DFT results

bct tin (I4/mmm)
functional: r2SCAN
C13: 48.24 GPa
C44: 8.70 GPa
isotropic Poisson ratio (VRH): 0.390
longitudinal wave speed cL in a polycrystal: 3.039 km s⁻¹
vt (polycrystal): 1.289 km s⁻¹
θD from elastic constants: 144.4 K
experiment: Sn (I41/amd): Poisson's ratio 0.36, longitudinal speed of sound 3300 m/s (293 K), transverse speed of sound 1.67 km/s (293 K, isotropic solid); Sn (phase not stated): Debye temperature 195 K (calorimetric, low temperature)

Ir2MoCd (P4/mmm)
functional: PBEsol
C13: 173.6 GPa
C33: 330.3 GPa
C44: 118.7 GPa
isotropic Poisson ratio (VRH): 0.292
longitudinal wave speed cL in a polycrystal: 4.937 km s⁻¹
vt (polycrystal): 2.676 km s⁻¹

TiSHCl (R3m)
functional: rVV10
C13: 10.32 GPa
C33: 47.89 GPa
C44: 8.39 GPa
isotropic Poisson ratio (VRH): 0.273

In3Se2S (P3m1)
functional: r²SCAN+D3(BJ)
C13: 12.29 GPa
C33: 31.83 GPa
C44: 9.77 GPa
isotropic Poisson ratio (VRH): 0.263